Simulation summary

Compound & Space group & System & Theory & Remark & Result & experimental value \\
\hline
ordered Ga0.5Al0.5N & #115 & (100) surface plane, thickness t = 14.1 Å & LDA & doubtful: it includes the strain energy of another functional's geometry & surface energy σ 2.3 J/m^2 & - \\
Ga3PAsSb & #156 & Sb-site Te, site fraction 1/4 & PET-MAD-S 1.6 (machine-learned potential) & - & ΔE_sub -0.1 eV & - \\
Mo3ReS8 & #25 & - & LDA & doubtful: the average over energy may be far from the value at the Fermi level itself, and can even change the other way & density of states N(E) averaged over approximately E_F ± 0.4 eV 0.243 states/eV per atom & - \\
zinc-blende CdO & - & (110) surface plane, thickness t = 9.0 Å & MACE-MPA-0 (machine-learned potential) & - & surface energy σ 0.7 J/m^2 & CdO (Fm-3m): mean surface energy 0.5 J/m² (rough surface enthalpy from heat of dissolution of powder, heat of solution calorimetry) \\
ZrSSe & #164 & two-dimensional (2D) nanosheet, 1 layer thick & HSE06 & - & calculated energy band gap 1.3 eV & ZrSSe (P-3m1): band gap 1.46 eV (single crystal, n-type, approximate) \\
zinc-blende AlAs & F-43m & (110) surface, 14.1 Å film & PBE+D3 & - & valence band maximum below the vacuum level 5.3 eV & AlAs (F-43m): ionisation energy 6 eV \\
Ag5PS4Cl2 & #38 & - & HSE06@PBE & - & calculated energy band gap 2.4 eV & optical gap 2.71 eV (at room temperature, by diffuse reflectance) \\
YNbO4 & P21 & (100) surface, 10.4 Å film & PBE & - & surface energy σ 0.8 J/m^2 & - \\
KNiPS4 & P42/mnm & neutral K vacancy, 28-atom cell & WC & - & total magnetic moment per cell 1 Bohr magnetons; maximum site-projected spin moment 0.181 Bohr magnetons & - \\
delta′-NbN & - & - & PBE & doubtful: it includes the strain energy of another functional's geometry & formation energy -1.1 eV per atom & NbN (phase not stated): formation enthalpy -56.2 kcal/mol (298 K) \\
rock-salt HfN & #225 & (110) surface plane, thickness t = 9.5 Å & LDA & - & surface energy σ 3.2 J/m^2 & - \\
ferroelectric LiNbO3 & R3c & neutral O interstitial, 40-atom cell & HSE06@PBE & - & calculated width of the largest electronic gap close to E_F 4.821 eV; calculated energy gap between occupied and unoccupied states 4.821 eV & undoped LiNbO3 (ferroelectric, congruent, R3c): optical gap 3.94 eV (UV-VIS absorption) \\